Within HSE06@PBE, ordered Ge0.5Si0.5O2 (Pmn2_1, #31) is found to have a calculated Eg^dir of 4.877 eV. the Ta3CN2(010) surface (Amm2, #38) (4.6-Å-thick slab) was studied in PBE, where its work function Φ equals 4.3 eV. the Ag2CuSn(100) surface (Pmn2_1, #31) (4.7-Å-thick slab) was studied in r2SCAN, where its work function Φ equals 4.5 eV. K2Na2H4Se3S (Cm, #8) was studied in r2SCAN, where its mean S NN distance equals 1.347 angstrom and its mean Se NN distance equals 1.469 angstrom. Within PBE, As substituting for Ge in Ge3C5 (P-43m) (1 in 24) is found to have an a of 4.365 angstrom, a mean distance between the dopant and its 4 nearest neighbours of 1.963 angstrom and a change in average atomic volume of 0.225 %. Within PBE, the Ge2N2O(010) surface (Cmc2_1, #36) (11.7-Å-thick slab) is found to have a mean nearest-neighbour distance of 1.791 angstrom, a film thickness t from the outermost nuclear positions of 10.35 angstrom and a minimum distance between any two atoms of 1.733 angstrom. Within MACE-MPA-0 (machine-learned potential), CaTiO2Te (P3m1, #156) is found to have a ΔHf of -2.3 eV per atom. Mg3ZnGe4O12 (C2, #5) was studied in LDA, where its electron band mass equals 0.33 m0. A neutral Ga self-interstitial (Ga_i) in ordered Ga0.75Al0.25As (Amm2, #38) (32-atom host supercell, chemical potentials taken from the elemental phases) was studied in SevenNet-0 (machine-learned potential), where its ΔEf equals 2.0 eV. Cl substituting for O (6-fold site) in KNbO3 (P4mm) (1 in 24) was studied in PBE, where its a equals 3.951 angstrom, its lattice parameter c equals 4.654 angstrom, its mean distance between the dopant and the closest atom equals 2.614 angstrom and its change in average atomic volume equals 7.873 %. Within r2SCAN, In2AlSb3 (Pm) is found to have a ΔHf of -0.2 eV per atom. Within PW91, the (0001) surface of alpha-quartz GeO2 (P3121) (7.7 Å film) is found to have a conduction band minimum below the vacuum level of 5.7 eV. The (11-20) surface of Al2PAs (R3m) (11.9 Å film) was studied in HSEsol, where its calculated Eg^dir equals 2.185 eV. the fct iron platinum(110) surface (11.4-Å-thick slab) was studied in PET-OMat-S (machine-learned potential), where its surface energy equals 2.2 J/m^2. Within PET-OMat-S (machine-learned potential), cotunnite-type barium dihydride is found to have an average volume per atom of 19 Å³/atom. Experimentally, BaH2 (Pnma) has a volume of 18.54 Å³/atom (diffraction). Within r2SCAN+D3(BJ), a neutral vacancy on the Ga sublattice (V_Ga) in D019 Ti3Ga (P6_3/mmc, #194) (24-atom simulation cell) is found to have a total magnetic moment per cell of 3.004 μB and a maximum spin magnetic moment on a single atom of 0.487 μB. Within r2SCAN, NbVO5 (Cc, #9) is found to have a calculated widest band gap in the vicinity of the Fermi level of 2.306 eV and a calculated energy gap between occupied and unoccupied states of 2.306 eV. A neutral vacancy on the Sn sublattice (V_Sn) (site 6 of 6) in Sn6Ge3Si5 (P1, #1) (28-atom host supercell, chemical potentials taken from the elemental phases) was studied in LDA (remark: doubtful: it includes the strain energy of another functional's geometry), where its ΔEf equals 1.9 eV. the InGaAlN3(010) surface (Cm, #8) (9.7-Å-thick slab) was studied in PBE+D3(BJ), where its calculated electronic band gap equals 1.2 eV. Within HSE06@PBE, the aluminium nitride(11-20) surface (6.2-Å-thick slab) is found to have a conduction band minimum below the vacuum level of 2.7 eV. Experiment gives AlN (wurtzite, P63mc) an electron affinity of 1.9 eV (298 K). Within PBEsol, La2YNbO7 (Ama2, #40) is found to have a ΔHf of -3.4 eV per atom. wurtzite boron monophosphide was studied in PBE, where its max. Γ phonon freq. (computed cell) equals 796.5 1/cm. Within rev-vdW-DF2, an ultrathin sheet of CdI2-type hafnium(IV) selenide (layer number N = 1) (remark: doubtful: it includes the strain energy of another functional's geometry) is found to have a ΔHf of -1.3 eV per atom. Within PET-OMAD-S (machine-learned potential), the (11-20) surface of CdMgS2 (P3m1) (4.1 Å film) is found to have a surface energy of 0.4 J/m^2.